Computed values

According to vdW-DF-cx, Ba2NiWO6 (space group Fm-3m) has a Ni spin moment of 1.54 μB. When it is measured, the ordered moment is 2.3 μB (perovskite, for Ni, neutron diffraction).
According to HSE06+D3, spinel Ni3S4 (remark: D3 may have made this false) has a Ni spin moment of 1.38 μB.
At the PBE+U level, inverse spinel NiFe2O4 (space group Imma, orthorhombic) shows a Ni spin moment of 1.67 μB and a Fe spin moment of 3.86 μB. In experiments on NiFe2O4 (Fd-3m), the ordered moment is 2.22 μB (for Ni, octahedral site, neutron diffraction). In experiments on NiFe2O4 (inverse spinel, Fd-3m), the ordered moment is 4.73 μB (for Fe, octahedral B site, neutron diffraction).
According to MS2, LaNi12B6 (space group Cmc21) has a Ni spin moment of 0.00 μB.
According to vdW-DF-cx, hexagonal Ni2P (space group P-62m, hexagonal) has a Ni spin moment of 0.00 μB.
At the vdW-DF-cx level, MgNi3C (space group Pm-3m) shows a Ni spin moment of 0.00 μB.
At the r2SCAN meta-GGA level, dwornikite (NiSO4·H2O) shows a Ni spin moment of 1.70 μB.
At the r2SCAN meta-GGA level, kotoite-type Ni3(BO3)2 shows a Ni spin moment of 1.66 μB.
At the RPBE level, Ni3V2O8 (space group Cmce) shows a Ni spin moment of 1.52 μB. In experiments on it, the ordered moment is 2.4 μB (single crystal, for Ni, 0.1 K, single-crystal neutron diffraction).
According to AM05, Heusler Ni2HfAl (space group Fm-3m) has a Ni spin moment of 0.00 μB.
According to HSE06 hybrid DFT, LiNiPO4 (space group Pnma) has a Ni spin moment of 1.74 μB. When it is measured, the ordered moment is 2.2 μB (for Ni, give or take 0.2, at 5 K, by neutron diffraction, on a single crystal).
At the LAK level, NiCr2O4 (space group Fd-3m) shows a Ni spin moment of 1.63 μB and a Cr spin moment of 2.45 μB. Experimentally, NiCr2O4 (Fddd) has an ordered moment of 1.83 μB (for Ni, 2 K, neutron powder diffraction) and an ordered moment of 1.49 μB (for Cr, 2 K, neutron powder diffraction).
According to HSE06+D3, orthorhombic La4Ni3O10 (space group Cmce, orthorhombic) has a Ni spin moment of 1.45 μB.
At the HSE06+D3 level, Heusler Ni2MnSn (space group Fm-3m) shows a Ni spin moment of 0.28 μB and a Mn spin moment of 4.09 μB.
According to GGA-PBEsol, hexagonal Nd3Ni13B2 (space group P6/mmm, hexagonal) (remark: 4f moments left out) has a Ni spin moment of 0.26 μB.
At the revTPSS level, ilmenite NiTiO3 (space group R-3, rhombohedral) shows a Ni spin moment of 1.54 μB. As measured, NiTiO3 (R-3) has an ordered moment of 2.2 μB (trigonal, for Ni, 4.2 K).
According to RPBE, hexagonal Ni2Mo3O8 (space group P63mc, hexagonal) has a Ni spin moment of 1.51 μB. Experimentally, it has an ordered moment of 1.47 μB (hexagonal, polar honeycomb M2Mo3O8 type, single crystal, for Ni, 2 K, single-crystal neutron diffraction).
At the BLYP level, Heusler Ni2VGa shows a Ni spin moment of 0.00 μB and a V spin moment of 0.00 μB.
At the revPBE+D3 level, C16 Zr2Ni (space group I4/mcm) shows a Ni spin moment of 0.00 μB.
At the B3LYP level, CdCl2-type NiI2 (remark: it relaxed far from the starting structure) shows a Ni spin moment of 1.50 μB. In experiments on NiI2 (R-3m), the ordered moment is 1.6 μB (for Ni, 4.2 K, neutron diffraction).
At the LAK level, monoclinic TaNi3 shows a Ni spin moment of 0.00 μB.
At the HSE06 hybrid DFT level, L21-Ni2TiAl shows a Ni spin moment of 0.21 μB.
According to AM05, orthorhombic NiSO4 (space group Cmcm, orthorhombic) has a Ni spin moment of 1.54 μB. Experimentally, NiSO4 (Cmcm) has an ordered moment of 2.1 μB (CrVO4 type, for Ni, neutron diffraction).
At the optB88-vdW level, Ni3S2 (space group R32) shows a Ni spin moment of 0.00 μB.